Calculated properties

| crystal | symmetry | case | functional | remark | result | observed |
|---|---|---|---|---|---|---|
| Sn2GeS2Se4 | - | neutral Ge_Sn center (next to 3 S and 3 Se) in a sheet, supercell size: 27 atoms | HSE | - | calculated widest gap near the Fermi level 1.150 eV; calculated gap between filled and empty levels 1.150 eV | - |
| Sn4SSe7 | Pm, #6 | neutral S_Sn center (site 3 of 4), supercell size: 24 atoms | HSE06@PBE | - | calculated widest gap near the Fermi level 1.268 eV; calculated gap between filled and empty levels 1.268 eV | - |
| NaBiTe2 | R-3m, #166 | Pb_Bi center, 1-in-7 replacement | PBE+D3(BJ) | - | calculated widest gap near the Fermi level 1.147 eV; calculated gap between filled and empty levels 0.000 eV | - |
| SnSe2 | - | nanosheet, +0.5% in-plane biaxial strain | HSE | - | calculated widest gap near the Fermi level 1.459 eV; calculated gap between filled and empty levels 1.459 eV | - |
| Cs2Rb2Cl3Br | Pmm2, #25 | neutral Li_i center, +0.8% biaxial strain in the (100) plane ({110} in the parent tetragonal cell), 32-atom supercell | GGA-PBEsol | - | calculated widest gap near the Fermi level 4.242 eV; calculated gap between filled and empty levels 0.000 eV | - |
| Al6As5Sb | P3m1, #156 | Te_As center (site 2 of 5), 1-in-20 replacement | GGA-PBE | doubtful | calculated widest gap near the Fermi level 0.582 eV | - |
| Zn5S4Te | I-4m2 | - | HSE | - | calculated widest gap near the Fermi level 2.120 eV; calculated gap between filled and empty levels 2.120 eV | - |
| Cd2AlNbS6 | R3, #146 | neutral O_i center, supercell size: 30 atoms | GGA-PBEsol | - | calculated widest gap near the Fermi level 0.969 eV; calculated gap between filled and empty levels 0.969 eV | - |
| thortveitite (Sc2Si2O7) | - | - | HSEsol | - | calculated widest gap near the Fermi level 6.420 eV; calculated gap between filled and empty levels 6.420 eV | - |
| cubic ZnTe | - | Al_Zn center, 1-in-16 replacement | AM05 | - | calculated widest gap near the Fermi level 1.144 eV; calculated gap between filled and empty levels 0.000 eV | undoped ZnTe (F-43m): band gap 2.3 eV (300 K) |
| LiSi2N3 | Cmc21, #36 | neutral H_i center, supercell size: 36 atoms | HSE03 | - | calculated widest gap near the Fermi level 3.631 eV; calculated gap between filled and empty levels 1.713 eV; net spin moment of the cell 1 μB; largest spin moment on one atom 0.059 μB | undoped LiSi2N3 (Cmc21): optical gap 6.4 eV (the energy of exciton creation, at an unstated temperature, by diffuse reflectance) |
| γ-GaSe | R3m, #160 | neutral H_i center, supercell size: 28 atoms | PBEsol+D3(BJ) | - | calculated widest gap near the Fermi level 0.526 eV; calculated gap between filled and empty levels 0.000 eV | undoped GaSe (R3m): band gap 2.0 eV |
| InGaSe2 | Pm | Zn substituting for Ga (site 3 of 4), 1 in 8 | PBE+D3(BJ) | - | calculated widest gap near the Fermi level 0.284 eV; calculated gap between filled and empty levels 0.000 eV | - |
| Cd2SeTe | P3m1, #156 | neutral V_Se center, supercell size: 36 atoms | HSE06@PBE | - | calculated widest gap near the Fermi level 1.415 eV; calculated gap between filled and empty levels 1.415 eV | - |
| defect chalcopyrite ZnGa2Te4 | - | Pb_Ga center (site 1 of 2), 1-in-10 replacement | PBEsol+D3 | - | calculated widest gap near the Fermi level 0.666 eV; calculated gap between filled and empty levels 0.000 eV | undoped ZnGa2Te4 (defect chalcopyrite, I-4): band gap 1.35 eV (298 K) |
| GaAlAs2 | P-4m2, #115 | at a (001) biaxial strain of +2% | GGA-PBE | - | calculated widest gap near the Fermi level 0.635 eV; calculated gap between filled and empty levels 0.635 eV | - |
| Bi2Sb2Se3Te3 | - | neutral V_Te center (next to 3 Bi) in a sheet, supercell size: 20 atoms | HSE06@PBE | - | calculated widest gap near the Fermi level 0.552 eV; calculated gap between filled and empty levels 0.326 eV | - |
| MoSSe | - | nanosheet | GGA-PBE | - | calculated widest gap near the Fermi level 1.552 eV; calculated gap between filled and empty levels 1.552 eV | - |
| Cd4SSe3 | P3m1, #156 | neutral V_Cd center (site 3 of 4), supercell size: 32 atoms | GGA-PBEsol | - | calculated widest gap near the Fermi level 0.699 eV; calculated gap between filled and empty levels 0.000 eV | - |
| NaH6Al3Se2O14 | R-3m, #166 | neutral Se_i center, supercell size: 26 atoms | HSE06@PBE | - | calculated widest gap near the Fermi level 3.352 eV; calculated gap between filled and empty levels 3.352 eV | - |
| In3GaP4 | P1, #1 | Zn_In center (site 3 of 3), 1-in-12 replacement | GGA-PBEsol | - | calculated widest gap near the Fermi level 0.716 eV; calculated gap between filled and empty levels 0.000 eV | In0.75Ga0.25P (P63mc): band gap 1.6 eV (nanostructure, 10 K, photoluminescence assigned to band-to-band emission) |
| Al8Se7S | P3m1, #156 | Te_Se center (site 4 of 7), 1-in-28 replacement | HSE06@PBE | - | calculated widest gap near the Fermi level 1.824 eV; calculated gap between filled and empty levels 1.824 eV | - |
| Mg2GeSiO6 | R3, #146 | - | GGA-PBEsol | - | calculated widest gap near the Fermi level 4.590 eV; calculated gap between filled and empty levels 4.590 eV | - |
| HfGeSi4N8 | I-4, #82 | neutral O_i center, supercell size: 28 atoms | r²SCAN | - | calculated widest gap near the Fermi level 3.047 eV; calculated gap between filled and empty levels 3.047 eV | - |
| HfO2 | P42/nmc | - | PW91 | - | calculated widest gap near the Fermi level 4.699 eV; calculated gap between filled and empty levels 4.699 eV | HfO2 (monoclinic, P21/c): band gap 5.54 eV (single crystal, optical measurement quoted from earlier work) |
| WMoSTe3 | P3m1 | - | HSE | - | calculated widest gap near the Fermi level 0.619 eV; calculated gap between filled and empty levels 0.619 eV | - |
| CdHgSSe | R3m | neutral Hg vacancy, 28-atom cell | GGA-PBE | - | calculated widest gap near the Fermi level 0.350 eV; calculated gap between filled and empty levels 0.000 eV | - |
| GeBrI | P3m1, #156 | neutral V_Br center, supercell size: 27 atoms | HSE | - | calculated widest gap near the Fermi level 1.142 eV; calculated gap between filled and empty levels 0.482 eV; net spin moment of the cell 1 μB; largest spin moment on one atom 0.114 μB | - |
| Ba3Zr2O7 | I4/mmm | neutral O vacancy (site 2 of 3), 24-atom cell | HSEsol | - | calculated widest gap near the Fermi level 2.942 eV; calculated gap between filled and empty levels 0.000 eV | - |
| Cd2SSe | P3m1, #156 | - | r2SCAN0 | - | calculated widest gap near the Fermi level 2.850 eV; calculated gap between filled and empty levels 2.850 eV | - |
| tetragonal BaTiO3 | - | neutral V_Ba center, supercell size: 30 atoms | vdW-DF | doubtful: the moment doesn't fit the electron count, so bands are partly filled on this k-mesh | calculated widest gap near the Fermi level 2.004 eV; calculated gap between filled and empty levels 0.000 eV | BaTiO3 (P4mm): band gap 3.3 eV (n-type) |
| BiBr3 | P-31m, #162 | Te_Br center, 5.56% Te-doped | PBE+D3(BJ) | - | calculated widest gap near the Fermi level 1.351 eV; calculated gap between filled and empty levels 0.724 eV | - |